Calculated properties

- AgInTe₂ [Pmn2₁]: SevenNet-0 (machine-learned potential) volume 35.5 Å³/atom [measured: AgInTe2 (I-42d): volume = 33.02 Å³/atom (diffraction)]
- KRbAl₂As₂O [P1̄]: SevenNet-0+D3(BJ) (machine-learned potential) volume 23.4 Å³/atom
- HfTiS₂Se₂ [P2/m]: r2SCAN+D3(BJ) volume 22.2 Å³/atom
- La2Si2O7 [C2/m]: DFT (r2SCAN) volume 14.7 Å³/atom [measured: La2Si2O7 (P-1): volume = 13.17 Å³/atom (diffraction)]
- YIn₂Sc₃Pd₆ [Immm]: DFT (PBEsol) volume 17.7 Å³/atom
- CsKMgSnS₄ [I222]: DFT (PBEsol) volume 26.9 Å³/atom
- Pd₁₀InHgSe₂ [I4/mmm]: DFT (r2SCAN) volume 16.6 Å³/atom
- monoclinic wolframite-type CuWO₄: MACE-MPA-0 (machine-learned potential) (remark: not the ground state) volume 11.6 Å³/atom [measured: CuWO4 (P-1): volume = 11.02 Å³/atom (diffraction)]
- Y2Al3Si2 [C2/m]: DFT (r2SCAN) volume 19.0 Å³/atom [measured: volume = 19.11 Å³/atom (293 K, diffraction)]
- Ti₅AuIn₄ [P4/mmm]: PET-MAD-S 1.6 (machine-learned potential) volume 18.6 Å³/atom
- LaAuGaAl₂ [Imm2]: PET-OMat-S (machine-learned potential) volume 21.0 Å³/atom
- NiPd₇B₄ [Cm]: BEEF-vdW volume 12.8 Å³/atom
- Cd₂Zn₂S₃Se [R3m]: DFT (PBEsol) volume 22.7 Å³/atom
- Cd2STe [I-42d]: DFT (r2SCAN) volume 30.0 Å³/atom
- BaS₃ [Aea2]: PET-MAD-S 1.6+D3(BJ) (machine-learned potential) volume 28.0 Å³/atom [measured: BaS3 (P21212): volume = 24.16 Å³/atom (diffraction)]
- ordered Zn₀.₇₅Hg₀.₂₅Se [Cm]: Stillinger-Weber (force field) volume 24.0 Å³/atom